First-principles data

compound; space group; case; method; remark; result; experiment
Ba2Sr4N3H3; C2/m; +1% biaxial strain in the (010) plane; HSE06; doubtful; hole mass (harmonic mean over directions) 1.772 m_e; -
ZrSnSe2S2; P-4; +1.6% biaxial strain in the (110) plane; r²SCAN; -; volume 31.9 Å³/atom; -
TaW2Mo5; P42/mmc; -; EAM (force field); -; "shear modulus (Hill average) 121.9 GPa; Young's modulus (Hill average) 319.2 GPa; highest zone-centre vibration of the computed cell 272.4 cm⁻¹; energy relative to the I4/mmm order 4.423 meV/atom; Poisson's ratio (Hill average) 0.309; longitudinal speed of sound in a polycrystal 5.752 km/s"; -
NbTa2VC3; R3m; -; optB88-vdW; doubtful: it includes the strain energy of another functional's geometry; formation energy -0.61 eV/atom; -
ordered W0.25Mo0.75STe; P-6m2; -; PBEsol+DMFT; -; "largest lasting moment of a d shell in the paramagnet 0.065 μB; largest instantaneous moment of a d shell 1.761 μB; mass enhancement of the quasiparticles 1.046"; -
MgSc2Se4; I-4; -; optPBE-vdW; -; calculated band gap 2.09 eV; MgSc2Se4 (Fd-3m): band gap 2.3 eV (powder, optical absorption)
Na2HgSnS2Te2; Fmm2; +1.5% uniaxial strain along [001], other dimensions held; PET-MAD-S 1.6 (machine-learned potential); -; "energy relative to the unstrained cell 0.834 meV/atom; uniaxial stress, positive in tension 0.546 GPa"; -
Li2SrCrO4; I-42m; -; PBEsol; doubtful; hole mass (harmonic mean over directions) 5.051 m_e; -
HfCo8; I4/mmm; spins alternating (001) planes; r²SCAN; -; magnetic moment 0.00 μB/atom; -
Cu2CdSnTe4; Pmm2; -; PBEsol; -; density of states within about 0.2 eV of the Fermi level 0.115 states/eV per atom; -
Ni5PdAl2; I4/mmm; -; PBEsol; -; magnetic moment 0.17 μB/atom; -
Cs3MoO3H3; R3; -1% uniaxial strain along [1-100]; HSE06; -; "lattice constant c 16.29 Å; density 4.385 g/cm³; mean distance to the nearest neighbour 2.163 Å; shortest distance from Cs to its first shell of neighbours 2.900 Å; longest distance from Cs to its first shell of neighbours 3.230 Å; mean transverse strain 0.335 %"; -
Ba2Cu4Sn3Bi; P-4m2; -; r²SCAN; -; volume 24.1 Å³/atom; -
PtSbS; P213; at 6 GPa; PBEsol; -; density of states within about 0.4 eV of the Fermi level 0.410 states/eV per atom; -
ZnSc2GeO6; P4/mmm; -; PBEsol; -; density of states within about 0.2 eV of the Fermi level 0.142 states/eV per atom; -
ordered Sn0.2Ge0.8S0.6Te0.4; I4mm; -; r²SCANh; -; calculated band gap 0.46 eV; -
Sc3Ag3VTe8; R-3m; -; PBEsol; -; formation energy -0.58 eV/atom; -
ordered ZnSn0.5Ge0.5As2; Ama2; -; PBEsol; -; volume 23.8 Å³/atom; -
TaRhCoZn; F-43m; +2.4% biaxial strain in the (110) plane; TM; -; "density of states within about 0.2 eV of the Fermi level 0.410 states/eV per atom; mean Fermi velocity 2.863 10⁵ m/s; spin polarisation near the Fermi level 88.48 %; largest spin moment on one atom 0.975 μB"; -
Rb2I3BrF2; Pmm2; -; HSE06; -; volume 35.3 Å³/atom; -
MgHg2S3; Cm; -; PET-OMat-S (machine-learned potential); -; bulk modulus 51 GPa; -
Ti5Cu3Ru2; P3m1; -; PET-OMat-S (machine-learned potential); -; formation energy 0.06 eV/atom; -
ScPt2Cu; P4/mmm; on the lattice of ScPt2Hg; vdW-DF3-opt2; -; "density of states within about 0.2 eV of the Fermi level 0.206 states/eV per atom; mean Fermi velocity 5.402 10⁵ m/s"; -
AsS2; C2/m; -1% uniaxial strain along [010]; evGW0@PBEsol; -; calculated smallest direct gap 1.863 eV; -
SbSe2; P-3m1; -; HSE06+D3(BJ); doubtful: it includes the strain energy of another functional's geometry; energy relative to the C2/m structure 84.66 meV/atom; -
HfZr2VN4; Cm; -0.75% uniaxial strain along [100]; PBEsol+DMFT; -; "largest lasting moment of a d shell in the paramagnet 1.953 μB; largest instantaneous moment of a d shell 2.434 μB"; -
ordered BaMg2Zn0.5Cd0.5Ni; P4mm; -; HSEsol; -; volume 24.0 Å³/atom; -
V5W3Pd4; I4mm; I4mm order with 67% unlike pairs; HSE06; doubtful: it includes the strain energy of another functional's geometry; energy relative to the I4mm order with 50% unlike pairs -42.93 meV/atom; -
PtTe2; P-3m1; -2% biaxial strain in the (0001) plane; r²SCAN; doubtful; volume 26.5 Å³/atom; unstrained PtTe2 (P-3m1): volume 24.43 Å³/atom (diffraction)
Hg5Cu3; P4/mmm; -; LDA; doubtful: it relaxed to a cell whose proportions differ from the given one's by over 8%; density of states within about 0.2 eV of the Fermi level 0.274 states/eV per atom; -
Rb2TlTb3S6; C2/m; at 0.5 GPa; PBEsol; -; volume 25.9 Å³/atom; -
HfAg; P4/nmm; -; LDA; doubtful: it includes the strain energy of another functional's geometry; formation energy -0.17 eV/atom; -